Formula & Symmetry & System & Functional & Result & observed \\
\hline
Si: the Si(001) surface with 1 B, 2 P and 2 H added, and 2 Si removed, structure 2a97d2 & - & - & r2SCAN & energy change from the start -2.38 eV & - \\
Pt₃Sn on Ru/Pt(111) at 100 °C and −1.2% strain & - & - & RPBE energies in a Boltzmann average over cells with 0 to 3 CO & CO surface coverage 0.004 ML & - \\
Zr₃Co₂RuSb₃ (zirconium cobalt ruthenium antimonide) & I-4m2, #119 & - & r2SCAN & ρ 8.14 g/cm³; formation energy with respect to competing phases 41 meV/atom; atomisation energy per atom 5.21 eV/atom; DOS at E_F 0.83 per eV per atom & - \\
HfZr2 & Cm & - & r2SCAN & ρ 8.81 g/cm³; formation energy with respect to competing phases 11 meV/atom; atomisation energy per atom 5.93 eV/atom; DOS at E_F 0.70 per eV per atom & - \\
KNb₃O₃ (potassium niobium oxide) & Pm-3m, #221 & - & r2SCAN & net magnetic moment μ 0.00 μ_B/atom & - \\
γ-CuBr & F-43m & - & r²SCAN+D4 & ρ 5.35 g/cm³ & density 5.06 g/cm³ (sphalerite) \\
CaBi₂O₆ (calcium bismuth oxide) & P-31m, #162 & - & HSE06 & calculated lowest direct bandgap 2.84 eV & - \\
PbThI6 & Amm2 & - & r²SCAN+rVV10 & net magnetic moment μ 0.00 μ_B/atom & - \\
Zn₂GaAl₃O₈ (zinc gallium aluminum oxide) & R-3m, #166 & - & r2SCAN & volume per atom 9.6 Å^3/atom & - \\
Ba₂Si (barium silicide) & Pnma, #62 & (011)-oriented surface & PBE & specific surface energy 0.44 J/m² & - \\
ZrSi2-type LuGe₂ & - & - & r2SCAN & formation energy from the elements -0.59 eV/atom & - \\
Ti₃Sr₄GeO₁₂ & Im-3m, #229 & - & HSE06 & calculated band gap E_g 3.74 eV & - \\
NaBaAl4O6N & Pna21 & - & PBEsol & formation energy from the elements -2.68 eV/atom & - \\
α-quartz SiO₂ & - & - & r2SCAN & volume per atom 12.6 Å^3/atom & volume 12.58 Å³/atom (diffraction) \\
ThLa₃CN₃ (100) surface & Pm-3m, #221 & - & r2SCAN & specific surface energy 0.60 J/m² & - \\
rhombohedral LaOF & R-3m, #166 & - & HSE06 & calculated band gap E_g 5.85 eV & - \\
Ca₃BN₃ & P4/mmm, #123 & - & the study of doping limits (r²SCAN, against HSE06's band edges) & p-type doping limit above the VBM -0.10 eV; depth of the n-type pinning level below the bottom of the conduction band -0.82 eV & - \\
Sr–O in GaN & - & - & VASP (PBE+U) & defect level above the VBM 0.5334 eV; base-10 logarithm of the hole capture coefficient -6.50 cm³/s; C_n,rad 1.16 10⁻¹³ cm³/s & - \\
CuGaSe₂ (dopant: Be, doping density: 10^18.8/cm³, growth: 650 °C at anion share 1 and Cu share 1) & - & - & VASP (PBEsol with hybrid band edges) & log10 of the hole concentration in cm⁻³ 17.85; log₁₀ of the concentration of compensating charges in cm⁻³ 19.94; supersaturation Δμ -0.325 eV & - \\
LaAgSi (lanthanum silver silicide) & P-62m, #189 & (11-21)-oriented surface & RPBE & energy of nitrogen adsorption with the revised Perdew–Burke–Ernzerhof (RPBE) functional -1.01 eV & - \\
YSnSbO6 & Pna21 & - & r2SCAN & net magnetic moment μ 0.00 μ_B/atom & - \\
RbAcMo₂O₈ (rubidium actinium molybdenum oxide) & I-4, #82 & - & HSE06 & calculated band gap E_g 5.11 eV & - \\
Cd-doped (10^16.7 cm⁻³) InSe alloyed with 20% GaSe and grown at 325 °C with an anion share of 0.6 & - & - & VASP (PBEsol with hybrid band edges) & log10 of the hole concentration in cm⁻³ 14.92; log₁₀ of the concentration of compensating charges in cm⁻³ 16.69; log₁₀(solubility/cm⁻³) 16.52; supersaturation Δμ 0.0423 eV & - \\
KLaBe₃O₅ (potassium lanthanum beryllium oxide) & P3, #143 & - & r²SCAN+rVV10 & ρ 3.85 g/cm³; atomisation energy per atom 5.98 eV/atom & - \\